Simulation summary

MgVO₃ [Cmcm], +1.6% biaxial strain parallel to (100), zero out-of-plane strain | PBEsol+DMFT | max. long-lived d moment (PM state) 1.015 Bohr magnetons | highest instantaneous on-site magnetic moment of the d electrons 1.586 Bohr magnetons
Pb₃ZnSTe₃ [R3m] | r²SCAN0 (remark: doubtful: this method may have relaxed the cell to another structure than the given one) | computed Eg^dir 1.859 eV
Ir₃PtSi₄ [P4/mmm] | PBEsol | wavenumber of the lowest-lying optical phonon at the Brillouin zone centre (negative if imaginary) 13.63 1/cm
ordered Mg₀.₅Cd₀.₅Te₀.₂₅S₀.₇₅ [Pm] | r2SCAN | total (electronic + ionic) dielectric constant 7.6
HfV₂Al₄ [I4/mmm] | HSE06 | bulk modulus B0 143 GPa
ZrHf₂Se₄Te₂ [P3m1] | rVV10 | ΔEf -1.12 eV/atom
Ir₅Pt [P4/mmm] | PBEsol | computed energy gap 0.00 eV
BaCaAuAg [F4̄3m] | PET-OMat-S (machine-learned potential) | Voigt–Reuss–Hill shear modulus 7.33 GPa | Hill-averaged Young's modulus 20.50 GPa | elastic stiffness constant C11 52.15 GPa | elastic stiffness constant C12 24.19 GPa | elastic stiffness constant C44 4.61 GPa | ν_VRH 0.398
L12 TiPd₃ [Pm3̄m], (111)-plane biaxial strain: -0.75% | HSE06 | computed energy gap 0.00 eV
8H-SiC [P63mc], -1.5% uniaxial strain along [1-100] | Tersoff (force field) | energy relative to the unstrained structure 3.297 meV atom⁻¹ | axial stress under uniaxial loading (tensile positive) -6.798 GPa
Sr₂AgO₂I [R3̄m] | PET-MAD-S 1.6 (machine-learned potential) | bulk modulus B0 50 GPa
Zr₄SnC₂Sb [P6̄m2] | MACE-MPA-0 (machine-learned potential) | ΔEf -0.83 eV/atom
InAl₂NP₂ [Imm2], (001)-plane biaxial strain: +3% | PBEsol on HSE06 bands with spin–orbit coupling | direction-averaged μe at 300 K 958.1 cm2/V·s | 300 K electron mobility averaged within the strain plane 829.9 cm2/V·s | μn (300 K, normal to strain plane) 1215 cm2/V·s | hole mobility at 300 K averaged over x, y and z 127.3 cm2/V·s | average hole mobility in the strained plane at 300 K 147.6 cm2/V·s | 300 K hole mobility in the direction normal to the strained plane 86.54 cm2/V·s
Ba₂Ag₅LaSe₅S [Cm], (010)-plane biaxial strain: +0.5% | r2SCAN | energy relative to the unstrained structure 0.342 meV atom⁻¹ | ⟨σ∥⟩ (tension positive) 0.415 GPa
NbMn₄Cd [F4̄3m], in the NbMn₄In lattice | PBEsol | magnetic moment per atom 0.42 μ_B/atom
L12 Ni₃Fe [Pm3̄m], uniaxial [110] strain of -1% | r²SCAN+rVV10 | volume 10.7 A^3/atom [experiment: unstrained Ni3Fe (Pm-3m): volume 11.14 Å³/atom (diffraction)]
Rh5Zn [Cmmm] | HSE06 | near-Fermi-level density of states (DOS, window half-width ≈ 0.2 eV) 0.845 states/eV per atom
TiZr3 [Pmm2] | rVV10 (remark: doubtful) | avg. Fermi velocity vF 2.503 10⁵ m/s
RuSn₂ [I4/mcm], (110)-plane biaxial strain: -2% | optB88-vdW | near-Fermi-level density of states (DOS, window half-width ≈ 0.2 eV) 0.777 states/eV per atom | energy relative to the unstrained structure 11.28 meV atom⁻¹ | ⟨σ∥⟩ (tension positive) -4.413 GPa
Be₃CdZn₃Se₇ [R3m], in the Be₃CdZn₃S₇ lattice | HSE06 | computed Eg^dir 2.637 eV
Al₃Ge [Fm3̄m] | HSE03 (remark: without LO-TO splitting) | highest-frequency Γ mode without LO–TO splitting 231 1/cm
RbHgGaF₆ [P312] | r2SCAN | conduction-band effective mass 0.77 mₑ
ordered LaRuSi₀.₇₅Ge₀.₂₅ [I4mm], at 0.5 GPa | PET-MAD-S 1.6 (machine-learned potential) (remark: without LO-TO splitting) | highest-frequency Γ mode without LO–TO splitting 324 1/cm
Li₅AgH₄At₂ [C222] | PBEsol | ΔEf -0.48 eV/atom
ZrTaV₄ [F4̄3m] | PBEsol | unit-cell edge length a 7.150 Å | calculated density 8.649 g/cc | mean nearest-neighbour distance 2.673 Å
In2Al3Sb5 [R3m] | r2SCAN | volume 31.7 A^3/atom
Ag3Cu2 [C2/m] | rev-vdW-DF2 | near-Fermi-level density of states (DOS, window half-width ≈ 0.4 eV) 0.279 states/eV per atom
NaAgHgSiTe₄ [I4̄] | HISS | computed energy gap 1.88 eV
Ti₂Ru₃Bi₂ [R3m] | PBEsol | computed energy gap 0.26 eV
hexagonal beta-CuCNS, shear strain of +3.6% between the [0001] and [11̄00] directions | r2SCAN | mean nearest-neighbour distance 1.469 Å | min. Cu–1NN distance 1.884 Å | first-shell Cu bond distance (max.) 1.884 Å
La₂ZnAl₃ [R3̄m] | PBEsol | wavenumber of the lowest-lying optical phonon at the Brillouin zone centre (negative if imaginary) 98.88 1/cm
Y3RhIn2Al3 [P-62m] | PBEsol | bulk modulus B0 86 GPa